Q: What does PBE give for SrPt2Ge2 [I4/mmm, tetragonal] (wavelength: 633, thickness: 10)?
A: The CIELAB chroma C*ab is 12, the integrated solar absorptance A_sol of an optically flat surface is 42 %, the daylight transmittance at a film thickness of 10 nm is 44 %, the width of the hyperbolic energy window is 0.00 eV and the ΔR between polarizations at 633 nm is 8 points.

Q: What does r2SCAN give for AgPb2CdO6 [Cmmm, orthorhombic]?
A: The volume per atom is 14.3 Å³/atom.

Task: estimate the r2SCAN result for CrVO4 (chromium(III) vanadate) [Cmmm, orthorhombic].
Answer: max. atomic moment 2.08 μB, magnetization 0.61 T and modulus of the electron spin polarization P(EF) 100 %
Experimentally, CrVO4 (Cmcm) has an ordered moment of 2.1 μB (powder, for Cr, 4.2 K, low-resolution neutron diffraction).

Task: estimate the HSE06 result for AlAsO3 (aluminium arsenite) [R-3, rhombohedral].
Answer: computed minimum direct band gap 5.70 eV

Task: estimate the r2SCAN+D4 result for Mo2PoO8 [P3m1].
Answer: density ρ 5.53 g/cm^3 and energy above the convex hull of competing phases 30 meV/atom

Q: What does PBEsol, at 300 K with vibrations give for InSn7 [P-43m]?
A: The vibrationally corrected PBEsol equilibrium volume at 300 K is 34.99 Å³/atom.

Q: What does r2SCAN+rVV10 give for NbVO5 [P2_1/m, monoclinic]?
A: The ΔHf is -2.67 eV per atom.

Task: estimate the HSE06 result for YSBr [Pmmn].
Answer: computed minimum direct band gap 3.84 eV